Simulation summary

hexagonal RuNi<sub>2</sub>Cu [P-6m2], -2.25% uniaxial deformation along [1-100] / r2SCAN / resistivity at 300 K: 10 μΩ cm
NiB [Pnma] / r2SCAN / resistivity at 300 K: 15 μΩ cm [experimental value: NiB (Cmcm): resistivity 50 μΩ cm (295 K)]
trigonal In<sub>3</sub>AlN<sub>3</sub>P [P3m1] / PBEsol (remark: doubtful) / resistivity at 300 K: 72 μΩ cm
orthorhombic ZrVNb<sub>2</sub>N<sub>4</sub> [Pmm2] / r2SCAN / resistivity at 300 K: 60 μΩ cm